CaAg3Zn2 (Cmcm) was studied in r2SCAN meta-GGA, where its V/N equals 20 A^3/atom.

Ni2RhPdGe2 (P4mm) was studied in r2SCAN meta-GGA, where its V/N equals 13 A^3/atom.

Y2ScPt4Ga3 (P-4m2) was studied in r2SCAN meta-GGA, where its V/N equals 19 A^3/atom.

Within r2SCAN+rVV10, NpO2(CO3) (Imm2) is found to have a V/N of 13 A^3/atom.

CsBiMo2O8 (cesium bismuth double molybdate) (P-3) was studied in r2SCAN meta-GGA, where its V/N equals 22 A^3/atom.

Nb2RuPt (P4/mmm) was studied in r2SCAN meta-GGA, where its V/N equals 16 A^3/atom.

Within r2SCAN meta-GGA, BaAu2In2 (I4/mmm) is found to have a V/N of 26 A^3/atom. Measurements on BaAu2In2 (Pnma) find a volume of 25.51 Å³/atom (293 K, diffraction).

Within r2SCAN+U, Pb2Mn2CrO9 (P-1) is found to have a V/N of 13 A^3/atom. Experimentally, it has a volume of 12.99 Å³/atom (diffraction).

Within r2SCAN meta-GGA, BaSr2Ca10 (Fmmm) is found to have a V/N of 49 A^3/atom.

Within r2SCAN+rVV10, Ba2CaBi2 (Cmc21) is found to have a V/N of 43 A^3/atom.

Within r2SCAN meta-GGA, Na3Li2TcO6 (C2/m) is found to have a V/N of 10 A^3/atom.

Na2Tb2ZrSe6 (C2/m) was studied in r2SCAN+rVV10, where its V/N equals 26 A^3/atom.

Within r2SCAN meta-GGA, V4Cr3Ru2 (P-3m1) is found to have a V/N of 13 A^3/atom.

Within r2SCAN+rVV10, C24H46Cl2P2Pt (P-1) is found to have a V/N of 8 A^3/atom.

Within r2SCAN+U+rVV10, FeP5O15 (P21/m) is found to have a V/N of 14 A^3/atom.

SrCo5P3 (Cmcm) was studied in r2SCAN meta-GGA, where its V/N equals 13 A^3/atom.

NdPdZn (P-62m) was studied in r2SCAN meta-GGA, where its V/N equals 21 A^3/atom.

CuAu5 (P4/mmm) was studied in r2SCAN meta-GGA, where its V/N equals 17 A^3/atom.

rock-salt ytterbium monoarsenide was studied in r2SCAN meta-GGA, where its V/N equals 24 A^3/atom. Experiment gives YbAs (Fm-3m) a volume of 23.12 Å³/atom (diffraction).

LiLa4Mn3O12 (P-1) was studied in r2SCAN+U, where its V/N equals 12 A^3/atom.

Within r2SCAN meta-GGA, Ca3Tb2PuN6 (C2/m) is found to have a V/N of 15 A^3/atom.

Within r2SCAN meta-GGA, CaPdGa4 (Cmcm) is found to have a V/N of 18 A^3/atom.

PdGa4Al (I4/mcm) was studied in r2SCAN meta-GGA, where its V/N equals 17 A^3/atom.

Within r2SCAN+rVV10, C4H15N5O5S (P-1) is found to have a V/N of 8 A^3/atom. Experimentally, it has a volume of 8.98 Å³/atom (293 K, diffraction).

Within r2SCAN meta-GGA, TmAu3 (Pmmn) is found to have a V/N of 19 A^3/atom. Measurements on TmAu3 (Pmmn) find a volume of 18.83 Å³/atom (diffraction).

Within r2SCAN meta-GGA, MgZr2Rh5B2 (P4/mbm) is found to have a V/N of 14 A^3/atom.

CsFe2Cl6 (C2) was studied in r2SCAN+U+rVV10, where its V/N equals 32 A^3/atom.

BaMg3Rh (Pm-3m) was studied in r2SCAN meta-GGA, where its V/N equals 27 A^3/atom.

SrPt12B6 (R-3m) was studied in r2SCAN meta-GGA, where its V/N equals 15 A^3/atom.

P4O7 (tetraphosphorus heptaoxide) (P21/c) was studied in r2SCAN+rVV10, where its V/N equals 14 A^3/atom. Experiment gives it a volume of 15.11 Å³/atom (diffraction).

Y2SnGe2 (P4/mbm) was studied in r2SCAN meta-GGA, where its V/N equals 23 A^3/atom.

Ra2HgO2Br2 (C2/m) was studied in r2SCAN+rVV10, where its V/N equals 28 A^3/atom.